compound, symmetry, system, observed, theory, result
KAuF6, "R-3, #148", temperature: 300, -, Boltzmann equation in r²SCAN, "mean phonon thermal conductivity at 300 K calculated with the r2SCAN functional 0.62 W/(m·K); lowest directional κ_L at 300 K (r2SCAN, phonon BTE) 0.60 W/(m·K); lattice thermal conductivity anisotropy ratio κ_max/κ_min at 300 K (BTE, r2SCAN) 1.12; mean relative phonon linewidth at 300 K (BTE, r2SCAN) 7.7 %; wave-like tunneling fraction of the lattice thermal conductivity at 300 K from the Boltzmann transport equation with r2SCAN 27 %"
perite PbBiO2Cl, -, temperature: 300, -, Boltzmann equation in r²SCAN, "mean phonon thermal conductivity at 300 K calculated with the r2SCAN functional 2.67 W/(m·K); lowest directional κ_L at 300 K (r2SCAN, phonon BTE) 0.83 W/(m·K); lattice thermal conductivity anisotropy ratio κ_max/κ_min at 300 K (BTE, r2SCAN) 4.46; mean relative phonon linewidth at 300 K (BTE, r2SCAN) 3.8 %; wave-like tunneling fraction of the lattice thermal conductivity at 300 K from the Boltzmann transport equation with r2SCAN 7 %"
Li4TiGeO6, Cm, temperature: 300, -, Boltzmann equation in r²SCAN, "mean phonon thermal conductivity at 300 K calculated with the r2SCAN functional 11.2 W/(m·K); lowest directional κ_L at 300 K (r2SCAN, phonon BTE) 9.28 W/(m·K); lattice thermal conductivity anisotropy ratio κ_max/κ_min at 300 K (BTE, r2SCAN) 1.49; mean relative phonon linewidth at 300 K (BTE, r2SCAN) 1.5 %; wave-like tunneling fraction of the lattice thermal conductivity at 300 K from the Boltzmann transport equation with r2SCAN 3 %"
ScGaO3, "R3m, #160", temperature: 300, -, Boltzmann equation in r²SCAN, "mean phonon thermal conductivity at 300 K calculated with the r2SCAN functional 13.8 W/(m·K); lowest directional κ_L at 300 K (r2SCAN, phonon BTE) 11.00 W/(m·K); lattice thermal conductivity anisotropy ratio κ_max/κ_min at 300 K (BTE, r2SCAN) 1.39; mean relative phonon linewidth at 300 K (BTE, r2SCAN) 2.4 %; wave-like tunneling fraction of the lattice thermal conductivity at 300 K from the Boltzmann transport equation with r2SCAN 2 %"
BaPdF4, I4/mcm, temperature: 300, -, Boltzmann equation in r²SCAN, mean phonon thermal conductivity at 300 K calculated with the r2SCAN functional 2.64 W/(m·K)
CsNaZrF6, F-43m, temperature: 300, -, Boltzmann equation in r²SCAN, mean phonon thermal conductivity at 300 K calculated with the r2SCAN functional 0.99 W/(m·K)
Cu2ZnSiS4, "Pmn21, #31", temperature: 300, -, Boltzmann equation in r²SCAN, "mean phonon thermal conductivity at 300 K calculated with the r2SCAN functional 7.8 W/(m·K); lowest directional κ_L at 300 K (r2SCAN, phonon BTE) 6.52 W/(m·K); lattice thermal conductivity anisotropy ratio κ_max/κ_min at 300 K (BTE, r2SCAN) 1.33; mean relative phonon linewidth at 300 K (BTE, r2SCAN) 2.3 %; wave-like tunneling fraction of the lattice thermal conductivity at 300 K from the Boltzmann transport equation with r2SCAN 2 %"
skutterudite CoAs3, -, -, "thermal conductivity 12.5 W/(m K) (polycrystal, 99.6% dense, 295 K, measured total)", Boltzmann equation in r²SCAN, mean phonon thermal conductivity at 300 K calculated with the r2SCAN functional 23.5 W/(m·K)
TaFeAs, "F-43m, #216", temperature: 300, -, Boltzmann equation in r²SCAN, mean phonon thermal conductivity at 300 K calculated with the r2SCAN functional 27.6 W/(m·K)
BaGe7P12, R-3, -, -, Boltzmann equation in r²SCAN, mean phonon thermal conductivity at 300 K calculated with the r2SCAN functional 3.71 W/(m·K)
NaLaZr2O6, "Pmc21, #26", temperature: 300, -, Boltzmann equation in r²SCAN, "mean phonon thermal conductivity at 300 K calculated with the r2SCAN functional 3.08 W/(m·K); lowest directional κ_L at 300 K (r2SCAN, phonon BTE) 2.55 W/(m·K); lattice thermal conductivity anisotropy ratio κ_max/κ_min at 300 K (BTE, r2SCAN) 1.32; mean relative phonon linewidth at 300 K (BTE, r2SCAN) 3.7 %; wave-like tunneling fraction of the lattice thermal conductivity at 300 K from the Boltzmann transport equation with r2SCAN 20 %"
Cs2LiPS4, C2/c, temperature: 300, -, Boltzmann equation in r²SCAN, "mean phonon thermal conductivity at 300 K calculated with the r2SCAN functional 0.55 W/(m·K); lowest directional κ_L at 300 K (r2SCAN, phonon BTE) 0.40 W/(m·K); lattice thermal conductivity anisotropy ratio κ_max/κ_min at 300 K (BTE, r2SCAN) 1.77; mean relative phonon linewidth at 300 K (BTE, r2SCAN) 5.2 %; wave-like tunneling fraction of the lattice thermal conductivity at 300 K from the Boltzmann transport equation with r2SCAN 19 %"
HgIn2S4 thiospinel, -, temperature: 300, -, Boltzmann equation in r²SCAN, mean phonon thermal conductivity at 300 K calculated with the r2SCAN functional 1.59 W/(m·K)
spinel ZnRh2O4, -, temperature: 300, -, Boltzmann equation in r²SCAN, "mean phonon thermal conductivity at 300 K calculated with the r2SCAN functional 52.6 W/(m·K); lowest directional κ_L at 300 K (r2SCAN, phonon BTE) 52.62 W/(m·K); lattice thermal conductivity anisotropy ratio κ_max/κ_min at 300 K (BTE, r2SCAN) 1.00; mean relative phonon linewidth at 300 K (BTE, r2SCAN) 0.3 %; wave-like tunneling fraction of the lattice thermal conductivity at 300 K from the Boltzmann transport equation with r2SCAN 1 %"
CaTiO3, "R3c, #161", temperature: 300, CaTiO3 (Pnma): thermal conductivity 0.0439 W/(cm K) (335.2 K), Boltzmann equation in r²SCAN, "mean phonon thermal conductivity at 300 K calculated with the r2SCAN functional 5.1 W/(m·K); lowest directional κ_L at 300 K (r2SCAN, phonon BTE) 5.02 W/(m·K); lattice thermal conductivity anisotropy ratio κ_max/κ_min at 300 K (BTE, r2SCAN) 1.06; mean relative phonon linewidth at 300 K (BTE, r2SCAN) 3.3 %; wave-like tunneling fraction of the lattice thermal conductivity at 300 K from the Boltzmann transport equation with r2SCAN 16 %"
β-PtO2, -, temperature: 300, -, Boltzmann equation in r²SCAN, "mean phonon thermal conductivity at 300 K calculated with the r2SCAN functional 124.5 W/(m·K); lowest directional κ_L at 300 K (r2SCAN, phonon BTE) 88.53 W/(m·K); lattice thermal conductivity anisotropy ratio κ_max/κ_min at 300 K (BTE, r2SCAN) 2.17; mean relative phonon linewidth at 300 K (BTE, r2SCAN) 0.3 %; wave-like tunneling fraction of the lattice thermal conductivity at 300 K from the Boltzmann transport equation with r2SCAN 0.0 %"
chalcopyrite CuAlS2, "I-42d, #122", temperature: 300, -, Boltzmann equation in r²SCAN, "mean phonon thermal conductivity at 300 K calculated with the r2SCAN functional 7 W/(m·K); lowest directional κ_L at 300 K (r2SCAN, phonon BTE) 6.88 W/(m·K); lattice thermal conductivity anisotropy ratio κ_max/κ_min at 300 K (BTE, r2SCAN) 1.03; mean relative phonon linewidth at 300 K (BTE, r2SCAN) 2.4 %; wave-like tunneling fraction of the lattice thermal conductivity at 300 K from the Boltzmann transport equation with r2SCAN 2 %"
Ta3N5, "Cmcm, #63", -, -, Boltzmann equation in r²SCAN, mean phonon thermal conductivity at 300 K calculated with the r2SCAN functional 13.7 W/(m·K)
TiO2, I4/mmm, temperature: 300, TiO2 (phase not stated): thermal conductivity 6.7 W/(m K) (300 K), Boltzmann equation in r²SCAN, "mean phonon thermal conductivity at 300 K calculated with the r2SCAN functional 5.4 W/(m·K); lowest directional κ_L at 300 K (r2SCAN, phonon BTE) 4.55 W/(m·K); lattice thermal conductivity anisotropy ratio κ_max/κ_min at 300 K (BTE, r2SCAN) 1.59; mean relative phonon linewidth at 300 K (BTE, r2SCAN) 4.2 %; wave-like tunneling fraction of the lattice thermal conductivity at 300 K from the Boltzmann transport equation with r2SCAN 14 %"
CeZrN2Se, "P3m1, #156", temperature: 300, -, Boltzmann equation in r²SCAN, mean phonon thermal conductivity at 300 K calculated with the r2SCAN functional 9.7 W/(m·K)
IrAsTe, "Pmn21, #31", temperature: 300, -, Boltzmann equation in r²SCAN, mean phonon thermal conductivity at 300 K calculated with the r2SCAN functional 27.9 W/(m·K)
β-Li2TiO3, -, temperature: 300, "thermal conductivity 3 W/(m K) (polycrystal, 300 K, laser flash diffusivity and heat capacity)", Boltzmann equation in r²SCAN, "mean phonon thermal conductivity at 300 K calculated with the r2SCAN functional 3 W/(m·K); lowest directional κ_L at 300 K (r2SCAN, phonon BTE) 2.28 W/(m·K); lattice thermal conductivity anisotropy ratio κ_max/κ_min at 300 K (BTE, r2SCAN) 1.49; mean relative phonon linewidth at 300 K (BTE, r2SCAN) 7.0 %"
La4O2N2Se, "R3m, #160", temperature: 300, -, Boltzmann equation in r²SCAN, mean phonon thermal conductivity at 300 K calculated with the r2SCAN functional 4.4 W/(m·K)
cubic perovskite LiBaF3, -, -, -, Boltzmann equation in r²SCAN, mean phonon thermal conductivity at 300 K calculated with the r2SCAN functional 3.23 W/(m·K)